Computed values

La4AlGa3 (Cm) (+2% biaxial strain in the (001) plane, other dimensions held) was studied in r²SCAN, where its minimum optical phonon frequency ω_min at the Γ point (imaginary modes negative) equals 65.35 cm^-1. Al1 Co4 La1 (Cmmm) was studied in HSE, where its electronic density of states near the Fermi level (within about 0.4 eV) equals 0.350 states/eV per atom, its degree of spin polarisation around EF equals 10.26 % and its largest on-site spin moment equals 2.157 μB. Ga4 Hf1 Sb4 Ta3 (I4mm) was studied in vdW-DF-cx, where its electronic density of states near the Fermi level (within about 0.4 eV) equals 0.530 states/eV per atom. When unstrained Ti (P63/mmc) is measured, the volume is 17.66 Å³/atom (diffraction). hcp Ti (+2% [0001] uniaxial strain) was studied in r²SCAN, where its mean atomic volume equals 17.5 Å³/atom. Within PET-OMat-S (machine-learned potential), AlB7N8 (P3m1) is found to have an isotropic average of the lattice thermal conductivity tensor at 300 K of 230.4 W/m-K, a phonon thermal conductivity perpendicular to the c-axis at 300 K of 299.9 W/m-K, a phonon thermal conductivity along the c-axis at 300 K of 91.65 W/m-K and a mean phonon thermal conductivity κph at 300 K, excluding phonon-isotope scattering of 302.1 W/m-K. Cs2NaAlBr6 (Fm-3m) was studied in PET-MAD-S 1.6 (machine-learned potential), where its mean atomic volume equals 32.3 Å³/atom. Within PET-OMat-S (machine-learned potential), Mo2 Ni1 Pt1 (I4/mmm) is found to have a mean atomic volume of 14.3 Å³/atom. α-Sr₂VO₄ (I4/mmm) (+2.4% (100) biaxial strain) was studied in GGA-PBEsol, where its magnetic moment per atom equals 0.12 μ_B/atom. Within r²SCAN, MnTiF6 (P-1) is found to have an E_form of -3.43 eV per atom. Co6 Ga1 Si4 Zn1 (P6/mmm) was studied in r²SCAN (remark: doubtful), where its E_form equals -0.27 eV per atom. ZrGe (Cmcm) (-3% biaxial strain in the (001) plane) was studied in GGA-PBEsol, where its mean atomic volume equals 17.7 Å³/atom. Te2 Zr1 (R3̄m) (-1.2% [112̄0] uniaxial strain) was studied in HSE06+D3(BJ), where its mean atomic volume equals 28.8 Å³/atom.